matlockite-type barium hydride chloride by WC -> calculated band gap 3.27 eV
tetragonal AuCu2VSe4 in P-42m by GGA-PBEsol -> calculated band gap 0.54 eV
Ti2Ru2C3 in C2/m by GGA-PBEsol -> calculated band gap 0.00 eV
trigonal ordered ZnS0.25Se0.75 in P3m1, at 1.5 GPa by LDA -> calculated band gap 1.19 eV
B5PAs3Sb in R3m by r²SCAN -> calculated band gap 0.64 eV
RaMgPH in P3m1, +1% biaxial strain in the (0001) plane by r²SCAN+D3(BJ) -> calculated band gap 2.36 eV
trigonal SiAsH in P3m1 by DD-PBE0 -> calculated band gap 2.71 eV
chalcopyrite magnesium silicon diphosphide in I-42d, +1% uniaxial strain along [110] by DD-r²SCANH -> calculated band gap 2.18 eV [observed: unstrained MgSiP2 (I-42d): band gap 2.2 eV]